Calculated properties

Crystal  Space group  Case  Functional  Mean atomic volume [A^3/atom]  experimental value
tetragonal Ge$_{2}$ZrTiO$_{6}$  P4/mmm, no. 123  -  SevenNet-0 (machine-learned potential)  13.1  -
monoclinic Ag$_{2}$CO$_{3}$  C2/m, no. 12  external pressure of 5 GPa  r²SCAN  11.8  Ag2CO3 (P21/m) at ambient pressure: volume = 12.57 Å³/atom (diffraction)
trigonal scandium gold manganese oxide ScAu$_{2}$MnO$_{4}$  P$\bar{3}$m1, no. 164  -  MACE-MPA-0 (machine-learned potential)  13.8  -
tetragonal Fe$_{3}$SSe$_{2}$  P4/nmm, no. 129  (001) plane strained biaxially by +1.6%  rev-vdW-DF2  17.6  -